First-principles data

Task: estimate the PBEsol result for IrTa₉ (C2/m, No. 12) (+2% uniaxial strain along [010]).
Answer: V/N 17 Å3/atom

Q: What does rev-vdW-DF2 give for ReW₂SSe₅ (Cm, No. 8)?
A: The V/N is 20 Å3/atom.

Task: estimate the HSE06 result for NiCrF₆ (R-3, No. 148) (-3% biaxial strain in the (0001) plane).
Answer: V/N 12 Å3/atom

Task: estimate the HSE06 result for Co₃NiGe₃Si (R3, No. 146) (-0.8% biaxial strain in the (10-10) plane).
Answer: V/N 12 Å3/atom

Task: estimate the PET-MAD-S 1.6 (machine-learned potential) result for AgCu3 (P4/nmm).
Answer: V/N 13 Å3/atom

Task: estimate the HSE06 result for chalcopyrite ZGP (-1.5% biaxial strain in the (110) plane).
Answer: V/N 20 Å3/atom
When unstrained ZnGeP2 (I-42d) is measured, the volume is 20.05 Å³/atom (diffraction).

Q: What does PET-OMat-S (machine-learned potential) give for Pd6MnNiS8 (P2/m) (+1% uniaxial strain along [100])?
A: The V/N is 17 Å3/atom.

Q: What does CHGNet 0.3.0 (machine-learned potential) give for TiGeSe (P4/nmm, No. 129)?
A: The V/N is 17 Å3/atom.